Simulation summary

Q: What does DFT (PBEsol) give for YSc2InN4 in I4/mmm (+6.75% shear, axes [110] and [001])?
A: The electron effective mass m* is 0.30 m0.

Q: What does SevenNet-l3i5 (machine-learned potential) give for In2GaAlAs4 in P-4m2 (remark: without LO-TO splitting)?
A: The highest phonon wavenumber at q = 0 (without LO–TO splitting) is 337 cm-1.

Q: What does SevenNet-0 (machine-learned potential) give for T1-phase sodium metaniobate in Cmcm ((001) biaxial strain, ε = -4.5%)?
A: The energy relative to the unstrained structure is 39.95 meV/atom and the mean in-plane stress (negative in compression) is -12.23 GPa.

Q: What does PET-OMat-S+D3(BJ) (machine-learned potential) give for HfSSe in P3m1?
A: The elastic modulus C44 is 15.12 GPa.

Task: estimate the rev-vdW-DF2 result for InSn in P63/mmc (remark: doubtful).
Answer: ⟨vF⟩ 9.613 10⁵ m/s and relative total energy (Cmme phase taken as zero) 70.48 meV/atom

Task: estimate the DFT (LDA) result for Ca2SbH in P-6m2 (under 6 GPa pressure).
Answer: electron effective mass m* 1.20 m0

Q: What does PET-OMAD-S (machine-learned potential) give for CuRh2N2Cl2 in R3m?
A: The mean atomic volume is 13.7 A^3/atom.

Task: estimate the MACE-MPA-0 (machine-learned potential) result for AlInGa2O6 in P-3m1.
Answer: min. optical phonon freq. at Γ (imag. as negative) 96.55 cm-1

Q: What does DFT (PBEsol) give for Mg4ZnO5 in R-3m?
A: The mean atomic volume is 9.4 A^3/atom.

Task: estimate the rev-vdW-DF2 result for ordered Sn0.25Ge0.75Se in Pm.
Answer: lattice constant a 4.422 Å, lattice parameter b 3.959 Å, c lattice constant 11.16 Å, density ρ 5.547 g cm⁻³, mean nearest-neighbour (NN) spacing 2.617 Å and conventional unit cell angle β 90.39 deg

Q: What does r²SCAN+rVV10 give for BaCaCr2O6 in P4/mmm (spins ferromagnetic)?
A: The magnetization M is 0.40 μB/atom.

Q: What does DFT (PBEsol) give for Y3BiO4Se2 in Amm2 (+1% biaxial strain in the (010) plane) (remark: doubtful)?
A: The electron effective mass m* is 0.96 m0.

Task: estimate the DFT (LDA) result for RuCrCN in P63mc (under 2.5 GPa pressure).
Answer: DOS within ~0.2 eV of EF 0.699 states/eV per atom

Task: estimate the MACE-MPA-0 (machine-learned potential) result for In5Au2Sb7 in R3m (remark: without LO-TO splitting).
Answer: highest phonon wavenumber at q = 0 (without LO–TO splitting) 175 cm-1

Task: estimate the PBE+D3 result for SiSb2 in Pa-3.
Answer: B0 57 GPa

Task: estimate the GFN1-xTB (tight binding) result for anatase TiO2 in I41/amd (remark: without LO-TO splitting).
Answer: highest phonon wavenumber at q = 0 (without LO–TO splitting) 536 cm-1
In experiments on TiO2 (I41/amd), the highest zone-centre phonon is 639 cm⁻¹ (anatase, powder, Raman).

Task: estimate the HSE06@PBE result for CdSnMgO3 in P4mm.
Answer: theoretical minimum direct band gap 1.855 eV

Task: estimate the DFT (PBE) result for Ir2NiCuAl4 in Cmmm.
Answer: DOS within ~0.2 eV of EF 0.304 states/eV per atom

Task: estimate the HSE06@PBE result for Sn3S4Se2 in Cm ((001) biaxial strain, ε = -0.75%).
Answer: theoretical minimum direct band gap 1.699 eV

Q: What does DFT (PBEsol) give for C15 HfW2 in Fd-3m?
A: The ΔEf is -0.16 eV/atom.

Task: estimate the DFT (PBEsol) result for Zr2CO in P63/mmc.
Answer: DOS within ~0.2 eV of EF 0.255 states/eV per atom

Task: estimate the PBE+rVV10L result for Au2Pb in Fd-3m.
Answer: theoretical bandgap 0.00 eV
When Au2Pb (Fd-3m) is measured, the band gap is 0 eV (a metal, no gap).

Task: estimate the PBE+U result for Mn2FeAsO7 in Cm.
Answer: magnetization M 1.18 μB/atom

Q: What does DFT (r2SCAN) give for Ti2PdNiSi4 in Pm (at 3 GPa)?
A: The mean atomic volume is 13.8 A^3/atom.

Task: estimate the rev-vdW-DF2 result for MnNiP2S6 in C2.
Answer: ΔEf -0.41 eV/atom

Task: estimate the HSE06@PBE result for ordered Hf0.25Zr0.75O2 in C222.
Answer: theoretical bandgap 5.97 eV

Q: What does DFT (PBE) give for FeCoNiAl in P4mm?
A: The DOS within ~0.2 eV of EF is 0.848 states/eV per atom, the ⟨vF⟩ is 2.464 10⁵ m/s, the DOS spin polarization near EF is -57.13 % and the largest local magnetic moment (spin contribution) is 2.755 μB.

Task: estimate the DFT (PBE) result for RuBC in P63mc.
Answer: density ρ 7.920 g cm⁻³, mean nearest-neighbour (NN) spacing 1.798 Å, lattice constant a 2.755 Å and Ru-site bond length averaged over the 14 nearest neighbours 2.516 Å

Q: What does DFT (PBE) give for Ge2N2O in Cmc21?
A: The lattice constant a is 9.462 Å, the lattice parameter b is 5.852 Å, the c lattice constant is 5.194 Å, the density ρ is 4.372 g cm⁻³, the mean nearest-neighbour (NN) spacing is 1.817 Å and the shortest O–neighbor distance in the first coordination shell is 1.794 Å.
As measured, it has a = 9.312, b = 5.755, c = 5.105 Å (diffraction, on the paper's own axes).

Q: What does DFT (PBEsol) give for Fe2PtNi in Pmmm?
A: The B0 is 222 GPa.

Task: estimate the rev-vdW-DF2 result for Sn2PI in Pmc21 ((100) biaxial strain, ε = -1.5%).
Answer: lattice constant a 4.133 Å, lattice parameter b 4.997 Å, c lattice constant 11.86 Å, density ρ 5.358 g cm⁻³, mean nearest-neighbour (NN) spacing 2.732 Å and shortest Sn–neighbor distance in the first coordination shell 2.533 Å

Task: estimate the DFT (PBE) result for Ti3SeS2 in P-6m2.
Answer: mean atomic volume 15.6 A^3/atom